Calculated properties

Q: What does r²SCAN give for CoGeN2 (space group Pna2_1, orthorhombic)?
A: The net magnetization is 0.00 μB per atom.

Task: estimate the r²SCAN result for pyrochlore AgSbO3.
Answer: volume per atom 13.6 Å^3/atom
Experiment gives it a volume of 13.44 Å³/atom (298 K, diffraction).

Task: estimate the r²SCAN result for Li2MnAgP2 (space group I-42d, tetragonal).
Answer: net magnetization 0.67 μB per atom

Task: estimate the r²SCANh result for Sr2ZnH6 (space group Fm-3m, cubic).
Answer: computed smallest valence-to-conduction band separation at the same k-point 2.44 eV and ρ 3.87 g cm⁻³